Benchmark for ZnC2O4N4H6 (Pc)

Volume. Calculations give 8.17 Å³/atom with r2SCAN+rVV10. Measurements give 8.71 Å³/atom (diffraction).